DFT results

Au$_{2}$Ge$_{2}$BiSb in Pm by rev-vdW-DF2 (remark: doubtful: it includes the strain energy of another functional's geometry) → energy of mixing from AuGeBi and AuGeSb in the P3m1 structure 3.157 meV/atom
La3CoSn in Pm-3m by r2SCAN → formation energy -0.47 eV/atom
Na2Li4PSb in Pmm2 by HISS+SOC → calculated smallest direct gap 1.306 eV, hole mass (harmonic mean over directions) 0.412 m_e, shear modulus (Hill average) 17.17 GPa, Young's modulus (Hill average) 41.85 GPa, Poisson's ratio (Hill average) 0.219, longitudinal speed of sound in a polycrystal 4.573 km/s
BN in F-43m, +0.75% shear strain between [110] and [001] by PBEsol → calculated smallest direct gap 8.680 eV [measured: BN (hexagonal (h-BN), P63/mmc): smallest direct gap 6.4 eV (film, 300 K, photocurrent spectroscopy)]
BeZnGe$_{2}$Bi$_{4}$ in I-4 by HSE06 → volume 29.7 Å³/atom
CaLa$_{2}$In in P4/mmm by r2SCAN → density of states within about 0.2 eV of the Fermi level 1.312 states/eV per atom, mean Fermi velocity 2.483 10⁵ m/s, Drude plasma energy (mean over directions) 2.812 eV, Drude plasma energy (in the basal plane) 3.135 eV, Drude plasma energy (along c) 2.014 eV, resistivity times mean free path, ρλ (mean over directions) 17.60 10⁻¹⁶ Ω m²
CrB-type YSi in Cmcm by optPBE-vdW → calculated band gap 0.00 eV [measured: band gap 0 eV (metallic, no gap)]
Ge$_{2}$SSe$_{3}$ in P-3m1 by rVV10 → volume 22.9 Å³/atom
AlPS$_{4}$ in I-4 by PBEsol on HSE06 bands with spin–orbit coupling → electron mobility at 300 K (mean over directions) 37.73 cm²/(V s), electron mobility at 300 K (in the basal plane) 30.63 cm²/(V s), electron mobility at 300 K (along c) 51.95 cm²/(V s), electron mobility at 300 K (in the strained plane, on average) 30.63 cm²/(V s), electron mobility at 300 K (normal to the strained plane) 51.95 cm²/(V s), hole mobility at 300 K (mean over directions) 16.14 cm²/(V s)
VPd3 in Pm-3m, +1.5% uniaxial strain along [111] by MEAM (force field) (remark: not the ground state) → volume 14.6 Å³/atom [measured: unstrained VPd3 (I4/mmm): volume 14.34 Å³/atom (diffraction)]
WPtGe in P4/nmm by HSE06 → density of states within about 0.2 eV of the Fermi level 0.489 states/eV per atom
AuSbO4 in I-4 by PBEsol → lowest optical phonon at the zone centre (negative if imaginary) 149.4 cm⁻¹